Calculated properties

We ran PBE+D3(BJ) on a sheet of W3MoS6Se2 (Cm) (1 layer) and found that its cleavage energy is 0.55 J m⁻². We ran GGA-PBE on the (100) facet of NbMoAs$_4$ (C2/m) (4.2 Å thick layer) and found that its average nearest-neighbor distance ⟨d$_{NN}$⟩ is 2.637 angstrom, its z$_{max}$ − z$_{min}$ of the slab's atomic positions is 2.585 angstrom and its shortest interatomic contact is 2.585 angstrom. We ran PBE+D3(BJ) on a 2D sheet of 1T-tantalum disulfide (N = 4 layers) and found that its electron work function is 5.12 eV. In the lab, TaS2 (P-3m1) shows a work function of 5.2 eV. We ran BLYP on the (110) facet of Fe$_2$CoNi (P4/mmm) (8.1 Å thick layer) (remark: doubtful: the cells may differ in a second way, such as a distortion that only some of them made, so their differences needn't come from the stated change) and found that its total magnetic moment per atom is 1.96 μB/atom. We ran GGA-PBEsol on Ta$_2$VN$_3$ (P-62m) and found that its E$_f$ is -1.35 eV/atom. We ran GGA-PBEsol on normal spinel Mg2SnO4 (Fd-3m) and found that its length of lattice vector a is 8.580 angstrom. In experiments on Mg2SnO4 (Fd-3m), a = 8.65 Å (spinel). We ran r²SCAN+SOC on Na$_4$Zn$_3$HgAs$_4$ (I-42m) (remark: doubtful: it includes the strain energy of another functional's geometry) and found that its E$_f$ is -0.47 eV/atom. We ran GGA-PBE on Ta$_2$NbSi$_6$ (C222) and found that its ρ$_{calc}$ is 7.816 g/cm3, its average nearest-neighbor distance ⟨d$_{NN}$⟩ is 2.586 angstrom, its length of lattice vector a is 4.810 angstrom, its lattice parameter b is 8.335 angstrom, its lattice parameter c is 6.606 angstrom and its Ta–neighbour distance averaged over the 10 closest atoms is 2.716 angstrom.